## Sr<sub>2</sub>AlO<sub>3</sub>Br in P2<sub>1</sub>/c
r²SCAN+U, at the ground state's structure results
Ce(III) 5d level depth below E<sub>C</sub> (est.): 0.86 eV

## Ba<sub>2</sub>CdTe<sub>3</sub> in Pnma
DFT-r2SCAN results
theoretical density: 5.56 g/cm^3
energy above the convex hull of competing phases: 9 meV/atom
E<sub>coh</sub>: 3.58 eV atom⁻¹

## Si2SeS in Pmc21
r²SCAN+D4 results
sliding energy barrier: 6.23 meV/Å^2
interlayer sliding barrier (at the harder gap if there are two): 6.23 meV/Å^2

## Ti2NbC3 in Pnma, dilute Cl solute
DFT-PBEsol results
solution energy of Cl on the C site: -0.12 eV
solution energy of Cl on the C site at saturation: 2.03 eV
volume change per Cl atom substituting for C: 9.9 Å^3

## Ag<sub>2</sub>CdSnSe<sub>2</sub>S<sub>2</sub> in C2, (100) surface
DFT-r2SCAN results
surface energy: 0.24 J/m2

## AgCu<sub>4</sub>Tb in #216
DFT-r2SCAN results
remark: 4f moments left out
magnetic moment: 0.00 μB/atom

## zinc-blende CdS in F-43m
the study of doping limits (r²SCAN, against HSE06's band edges) results
upper limit of the Fermi level under n-type doping, measured down from the CBM: -0.96 eV
VBM-referenced Fermi energy at the hole-doping limit: -0.05 eV
higher of the two doping limits, each measured into the gap from its band edge: -0.05 eV

## orthorhombic NdMnO<sub>3</sub>
r²SCAN+U results
atomic volume: 12.1 Å3/atom
expt.: volume = 11.90 Å³/atom (diffraction)

## Nb<sub>3</sub>Ga in P4<sub>2</sub>/n, (120) surface
r²SCAN+rVV10 results
surface energy: 2.48 J/m2

## ReCd8Zn7Si16P32 in C2
DFT-r2SCAN results
formation energy: -0.29 eV atom⁻¹

## Cu<sub>2</sub>ZnSiTe<sub>2</sub>Se<sub>2</sub> in C2, (30-1) surface
DFT-r2SCAN results
surface energy: 0.41 J/m2

## La<sub>4</sub>Ir in Pbcm
DFT-PBEsol results
magnetic moment: 0.00 μB/atom

## TaNi<sub>2</sub>Te<sub>2</sub> in Pnma, (001) surface, no spin
r²SCAN+rVV10 results
surface energy: 0.19 J/m2

## Tl<sub>2</sub>PbO<sub>4</sub> in Pnma
DFT-HSE06 results
calculated electronic band gap: 2.16 eV

## Hg<sub>3</sub>SeS<sub>2</sub> in Cc
r²SCAN+rVV10 results
crystal elongation from the Wulff construction: 1.05
particle flatness (Wulff model): 1.01
area fraction of the dominant facet family in the Wulff shape: 29 %
Wulff-averaged surface energy: 0.347 J/m2
E<sub>f</sub> of a 5 nm nanoparticle: -0.132 eV atom⁻¹
Wulff crystal sphericity: 0.92

## La<sub>4</sub>Au<sub>2</sub>O in Cmce
DFT-r2SCAN results
rigidity modulus: 20 GPa
elastic modulus: 55 GPa

## Fe<sub>2</sub>Co<sub>2</sub>Ge in R-3m, (10-11) surface
DFT-r2SCAN results
surface energy: 2.18 J/m2

## Cd<sub>4</sub>Te<sub>3</sub>S in Pmm2, (122) surface
r²SCAN+rVV10 results
surface energy: 0.39 J/m2

## Ac4InTe3 in Pm-3m
r²SCAN+rVV10 results
bulk modulus B: 52 GPa

## V<sub>3</sub>Zn in Cmmm
DFT-r2SCAN results
calculated electronic band gap: 0.00 eV

## Y3BiS6 in P21/m
DFT-HSE06 results
calculated E<sub>g</sub>^dir: 2.05 eV
calculated band gap with SOC: 1.77 eV

## ZrFeSb in F-43m
DFT-r2SCAN results
rigidity modulus: 71 GPa
elastic modulus: 176 GPa

## ZrNiIr in P6<sub>3</sub>/mmc
DFT-r2SCAN results
surface energy for the energetically favored orientation and termination: 2.01 J/m2
work function Φ for the most stable facet and termination: 3.11 eV

## 14H-SiC
DFT-r2SCAN results
formation energy: -0.30 eV atom⁻¹
expt.: SiC (β, cubic, F-43m): formation enthalpy = -0.338 eV/atom (298 K)

## tetragonal Ba<sub>2</sub>GdTaO<sub>6</sub>
DFT-HSE06 results
calculated E<sub>g</sub>^dir: 5.04 eV

## thiospinel CuTi<sub>2</sub>S<sub>4</sub>
DFT-PBEsol results
theoretical density: 3.97 g/cm^3
energy above the convex hull of competing phases: -23 meV/atom
N(E<sub>F</sub>): 0.62 per eV per atom

## BiPtSe in P2<sub>1</sub>3, (110) surface
DFT-r2SCAN results
work function φ: 4.91 eV

## MoAl<sub>6</sub> in Cmcm
DFT-r2SCAN results
formation energy: -0.11 eV atom⁻¹

## sodalite-type Ca<sub>4</sub>Al<sub>6</sub>O<sub>13</sub>
r²SCAN+rVV10 results
atomic volume: 14.7 Å3/atom
expt.: volume = 15.12 Å³/atom (diffraction)

## Cs2Mn3S4 in Ibam
r²SCAN+rVV10 results
formation energy: -1.34 eV atom⁻¹

## Hg<sub>3</sub>Cd<sub>8</sub>CrTe<sub>12</sub> in P1, (100) surface
DFT-r2SCAN results
surface energy: 0.34 J/m2

## Ag<sub>3</sub>NSeO<sub>3</sub> in R3c
DFT-HSE06 results
formation energy: -0.03 eV atom⁻¹